Measurements on PdS2 (Pbca) find a = 5.46, b = 5.541, c = 7.531 Å (diffraction, on the paper's own axes). Calculations on orthorhombic PdS2 with HSEsol yield a lattice constant a of 5.408 Å, a lattice constant b of 5.492 Å and a lattice constant c of 7.887 Å.
Experimentally, Rb2O (Fm-3m) has a volume of 25.52 Å³/atom (diffraction). Calculations on antifluorite Rb2O with revPBE yield a volume of 29 Å³/atom.
As measured, FeGe (P213) has a volume of 12.89 Å³/atom (diffraction). With RPBE, we obtain for cubic FeGe a volume of 13 Å³/atom.
As measured, EuS (Fm-3m) has a Debye temperature of 205 K (NaCl type, 298 K, diffraction, X-ray Debye-Waller factors). Calculations on rock salt EuS (#225) with revPBE yield a longitudinal speed of sound of 4.01 km/s, a transverse speed of sound of 2.48 km/s and a Debye temperature of 272 K.